{"formula": "ordered MoS₀.₂₅Se₀.₂₅Te₁.₅", "sg": "Pm", "xc": "rev-vdW-DF2", "lattice parameter along the a axis [Å]": 5.987, "unit-cell edge length b [Å]": 3.457, "unit-cell edge length c [Å]": 13.72}
{"formula": "rock salt cadmium monosulfide", "case": "(001) facet, thickness t = 8.1 Å", "measured": "CdS (P63mc): ionisation energy = 7.26 eV (photoemission)", "xc": "DFT-HSE06", "E_vac − E_VBM [eV]": 5.55}
{"formula": "ditantalum pentoxide (Ta₂O₅)", "sg": "Cmmm", "case": "(010) facet, thickness t = 6.5 Å", "measured": "Ta2O5 (phase not stated): electron affinity = 3.3 eV", "xc": "DFT-PBE", "conduction band minimum below the vacuum level [eV]": 3.84}
{"formula": "NaCO2", "sg": "P21/c", "case": "(001) surface, 20.8 Å film", "xc": "DFT-r2SCAN", "remark": "doubtful", "E_vac − EF [eV]": 4.53}
{"formula": "RuNi₃", "sg": "Pmmn", "case": "(001) facet, thickness t = 8.6 Å", "xc": "DFT-PBEsol", "mean NN distance [Å]": 2.436, "film thickness (nucleus to nucleus) [Å]": 6.950, "minimum atomic pair distance r_min [Å]": 2.400}
{"formula": "2H-molybdenum(IV) telluride", "case": "neutral Mo-on-Te antisite (MoTe), +1% biaxial (0001) strain, 24-atom supercell, Mo-rich conditions", "xc": "rev-vdW-DF2", "remark": "doubtful", "formation energy [eV]": 3.81}
{"formula": "WSSe", "sg": "R3m", "case": "freestanding sheet, 2 monolayers", "xc": "DFT-PBE", "remark": "doubtful", "conduction band minimum below the vacuum level [eV]": 4.56}
{"formula": "ordered Sn₀.₅Si₁.₅GeC", "sg": "P3m1", "xc": "DFT-PBE", "V/N [Å3/atom]": 17.4}
{"formula": "Al2B3N5", "sg": "Cm", "case": "neutral N vacancy (site 1 of 5), 30-atom cell", "xc": "DFT-PBEsol", "theoretical largest energy gap near the Fermi level [eV]": 1.771, "theoretical E_LUMO − E_HOMO [eV]": 0.000}
{"formula": "TaWMo3P5", "sg": "P3m1", "case": "neutral Mo-on-P antisite (site 4 of 5), 30-atom cell", "xc": "DFT (LDA)", "average DOS within approximately ±0.4 eV of the Fermi level [states/eV per atom]": 0.412}
{"formula": "ordered Mg₀.₂₅Zn₀.₇₅O", "sg": "P3m1", "xc": "DFT-PBEsol", "lattice parameter along the a axis [Å]": 3.251, "unit-cell edge length c [Å]": 10.36}
{"formula": "TiNbO₄", "sg": "P4̄2₁m", "xc": "DFT-PBE", "arithmetic mean of the Voigt and Reuss shear moduli [GPa]": 94.19, "E_Hill [GPa]": 245.3, "C11 [GPa]": 267.1, "C12 [GPa]": 185.9, "C13 [GPa]": 147.2, "C33 [GPa]": 374.8}
{"formula": "CsRbPtI₆", "sg": "F4̄3m", "xc": "LAK", "average electron effective mass [m_0]": 0.35}
{"formula": "ordered In₀.₅Ga₀.₅Bi", "sg": "R3̄m", "case": "(112̄0) facet, thickness t = 4.3 Å", "xc": "DFT-r2SCAN", "remark": "doubtful", "average DOS within approximately ±0.2 eV of the Fermi level [states/eV per atom]": 0.389}
{"formula": "TiGeSi", "sg": "C2/c", "case": "(010) facet, thickness t = 8.3 Å", "xc": "DFT-PBEsol", "average DOS within approximately ±0.2 eV of the Fermi level [states/eV per atom]": 0.538}
{"formula": "cubic dicalcium silicide", "case": "(111) facet, thickness t = 4.1 Å", "xc": "r2SCAN+D3(BJ)", "conduction band minimum below the vacuum level [eV]": 1.92}